According to HSE03, a two-dimensional crystal of In1 Se1 [R3m] (number of layers: 2) has a calculated VBM–CBM gap of 1.63 eV. When In1 Se1 (rhombohedral gamma, R3m) is measured, the band gap is 1.34 eV (few layers, 12 nm, photoluminescence).
According to WC, Co1 Ge1 Ni1 Si1(100) surface [P21] (4.6 Å thick film) has a calculated VBM–CBM gap of 0.00 eV.
At the optB88-vdW level, a (11-20) thin film of Al1 B1 N2 (approximately 7 Å thick, indexed in the unit cell of the ordered structure) shows a calculated VBM–CBM gap of 2.45 eV.
At the revPBE+D3(BJ) level, the (100) surface of Si2CGe [Pmn21] (8.5 Å film) shows a calculated VBM–CBM gap of 0.36 eV.